According to hybrid DFT (HSE06), Hf at the Zr position in double perovskite MgLa2ZrO6 (1 of 4 replaced) has a calculated widest gap near the Fermi level of 5.999 eV and a calculated gap between filled and empty levels of 5.999 eV.

According to DFT (r2SCAN), neutral interstitial Li in monoclinic B7P4AsSb2 (Cm, monoclinic) (supercell of 42 atoms) has a calculated widest gap near the Fermi level of 0.831 eV and a calculated gap between filled and empty levels of 0.000 eV.

According to hybrid DFT (HSE06), rhombohedral Li2PbGeCl6 (R3, rhombohedral) has a calculated widest gap near the Fermi level of 4.762 eV and a calculated gap between filled and empty levels of 4.762 eV.

Experiment gives CuCNS (P63mc) a band gap of 3.6 eV. According to hybrid DFT (HSE06), hexagonal CuCNS (P63mc, hexagonal) has a calculated widest gap near the Fermi level of 3.192 eV and a calculated gap between filled and empty levels of 3.192 eV.